Task: estimate the DFT (LDA) result for Ta2SSe3 [R3m] (-3% biaxial strain in the (0001) plane).
Answer: theoretical electronic band gap 0.00 eV

Q: What does EAM (force field) give for hexagonal Mg2Cu [P6222, hexagonal] (-2% axial strain in the [1-100] direction) (remark: doubtful: it relaxed to a cell whose proportions differ from the given one's by over 8%)?
A: The E(ε) − E(0) is 1.026 meV/atom and the axial stress under uniaxial loading (tensile positive) is -0.851 GPa.

Task: estimate the DFT-PBE result for LiO [P42/mmc].
Answer: DOS within ~0.2 eV of EF 0.442 states/eV per atom

Task: estimate the HSEsol result for cubic bismuth chloride [Pm-3m, cubic] (-2% (001) biaxial strain).
Answer: theoretical electronic band gap 1.24 eV

Task: estimate the PET-OMat-S (machine-learned potential) result for β-Sn3N4 [P63/m].
Answer: softest optical mode frequency at q = 0 (negative if unstable) -149.0 1/cm

Q: What does DFT-PBEsol give for fluorite-type magnesium fluoride?
A: The average volume per atom is 9.9 Å³ per atom.
Experimentally, MgF2 (P42/mnm) has a volume of 10.88 Å³/atom (diffraction).

Task: estimate the DFT-PBEsol result for tetragonal LuSi2NbO8 [I-4m2, tetragonal].
Answer: CBM effective mass 2.01 m₀

Task: estimate the DFT-PBEsol result for hexagonal ordered Ge1.5Si1.5N4 [P-6, hexagonal] (-1.5% axial strain in the [1-100] direction).
Answer: theoretical direct band gap 3.139 eV

Q: What does PBE+D3(BJ) give for hexagonal AlB3N4 [P-6m2, hexagonal] (at p = 2 GPa)?
A: The relative change in volume ΔV/V0 is -5.803 %.

Task: estimate the DFT-PBE result for Pb6S5Se [P-3m1] (-2.4% biaxial strain in the (0001) plane) (remark: doubtful: the gap is so narrow that the bands may be crossed or inverted).
Answer: theoretical direct band gap 0.350 eV

Q: What does DFT-PBEsol give for tetragonal NiCo2AgAl2 [P-4m2, tetragonal]?
A: The average volume per atom is 15.0 Å³ per atom.

Task: estimate the r2SCAN+rVV10 result for rhombohedral Sn2Ge5C [R3m, rhombohedral].
Answer: theoretical electronic band gap 0.00 eV

Task: estimate the GFN1-xTB (tight binding) result for w-BN [P63mc] (+2.4% uniaxial strain along [1-100]).
Answer: hole effective mass (harmonic mean over directions) 0.996 m₀, E(ε) − E(0) 8.893 meV/atom and axial stress under uniaxial loading (tensile positive) 19.83 GPa

Task: estimate the DFT (LDA) result for monoclinic Mg4Zn3O7 [Cm, monoclinic] (+3% axial strain in the [001] direction).
Answer: CBM effective mass 0.27 m₀

Task: estimate the DFT (r2SCAN) result for rhombohedral ordered Sn0.375Si0.125Ge0.5 [R3, rhombohedral] (+2% (0001) biaxial strain).
Answer: lattice strain Δd/d0 of the (0001) planes -1.347 %

Q: What does GFN1-xTB (tight binding) give for hexagonal indium nitride [P63/mmc, hexagonal]?
A: The arithmetic mean of the Voigt and Reuss shear moduli is 24.92 GPa, the VRH Young's modulus is 69.40 GPa, the energy relative to wurtzite is 360.9 meV/atom and the νH is 0.393.

Q: What does WC give for tetragonal Ba2AuGaO4 [P4/mmm, tetragonal]?
A: The DOS within ~0.2 eV of EF is 0.148 states/eV per atom.

Task: estimate the DFT (r2SCAN) result for thortveitite-type yttrium disilicate (+2% axial strain in the [001] direction).
Answer: average volume per atom 13.1 Å³ per atom
In experiments on unstrained Y2Si2O7 (C2/m), the volume is 12.92 Å³/atom (280 K, diffraction).

Task: estimate the DFT-PBE result for La2CdPb [Amm2].
Answer: formation enthalpy -0.45 eV/atom

Q: What does DFT-PBE give for VMgAs [C2] (on the lattice of VInAs)?
A: The DOS within ~0.2 eV of EF is 0.852 states/eV per atom.

Task: estimate the HSE06@PBE result for monoclinic Pb6OTe5 [C2/m, monoclinic] (+2.4% (001) biaxial strain).
Answer: theoretical direct band gap 0.942 eV

Task: estimate the LAK result for tetragonal HfTi2NbN4 [P4mm, tetragonal] (remark: doubtful: it includes the strain energy of another functional's geometry).
Answer: formation enthalpy -1.60 eV/atom

Task: estimate the optB88-vdW result for cubic MnCoNi2 [F-43m, cubic] (remark: doubtful: it includes the strain energy of another functional's geometry).
Answer: formation enthalpy 0.08 eV/atom

Q: What does PBE+D3(BJ) give for trigonal TaWS2Se2 [P3m1, trigonal] (+3% (0001) biaxial strain)?
A: The lattice strain Δd/d0 of the (0001) planes is -0.819 %.